First-principles data

Calculations on Co2PtSi6 in Immm (cell parameters taken from Co2NiSi6) with RPBE yield a near-Fermi-level density of states (DOS, window half-width ≈ 0.2 eV) of 0.238 states/eV per atom. With EAM (force field), we obtain for AuCu2 in Fd-3m a lowest ω_opt(Γ) (< 0 if imaginary) of 26.48 cm^-1. Calculations on Mg2SSe in F-43m with GGA-PBE yield an energy relative to the ordered P-4m2 structure of 2.243 meV per atom. Calculations on Eu3FeO in Pm-3m ((110) biaxial strain, ε∥ = -3%, ε⊥ = 0) with PET-OMat-S (machine-learned potential) yield an elastic strain energy of 14.72 meV per atom and an avg. in-plane stress (+ = tension) of -3.322 GPa. With HSE06@PBE, we obtain for Ba2HgAl2O6 in R-3m a computed band gap Eg of 2.53 eV. With optB88-vdW, we obtain for PtNiCu2 in R3m a computed band gap Eg of 0.00 eV. With GGA-PBEsol, we obtain for paraelectric hexagonal YMnO3 (treated as non-magnetic) a volume of 11.7 Å3/atom. When YMnO3 (P63cm) is measured, the volume is 12.41 Å³/atom (293 K, diffraction). With PET-OMat-S (machine-learned potential), we obtain for LaRu3Si2 in P6/mmm (-1% (10-10) biaxial strain) an elastic strain energy of 3.290 meV per atom and an avg. in-plane stress (+ = tension) of -3.192 GPa. Calculations on HfTaO4 in P2_1/c with GGA-PBE yield a volume of 12.4 Å3/atom. With MACE-MPA-0 (machine-learned potential), we obtain for MoVS4 in P-6m2 (remark: doubtful: it includes the strain energy of another functional's geometry) a formation energy per atom of -0.82 eV atom⁻¹. With GGA-PBEsol, we obtain for a sheet of WSeTe (+3% biaxial strain in its plane) (remark: doubtful) a valence band maximum below the vacuum level of 4.77 eV. Calculations on HgMg4Te5 in I-4 with PET-OMat-S (machine-learned potential) yield a C44 of 14.91 GPa, a Poisson's ratio (Hill) of 0.359, a longitudinal sound velocity vl (polycrystalline) of 3.249 km s⁻¹, a transverse elastic wave velocity in the polycrystal of 1.523 km s⁻¹ and an elastic Debye temperature θD of 156.1 K. Calculations on SiO2 in P6_222 (P = 10 GPa) with PBE+D3(BJ) yield a me* of 0.53 m_0. When SiO2 (amorphous) is measured, the electron mass is 0.5 m_e (film, tunnelling effective mass, thermally grown thin oxide, Fowler-Nordheim tunnelling). Calculations on Sr3O2Se in P-3m1 with PBEsol+D3(BJ) yield a computed lowest direct bandgap of 1.797 eV. With CHGNet 0.3.0+D3(BJ) (machine-learned potential), we obtain for In2SeS in Pm (+1.2% (001) biaxial strain) a volume of 27.0 Å3/atom. With GGA-PBEsol, we obtain for GaAl2PAs2 in I-4m2 (P = 2 GPa) a volume of 21.4 Å3/atom.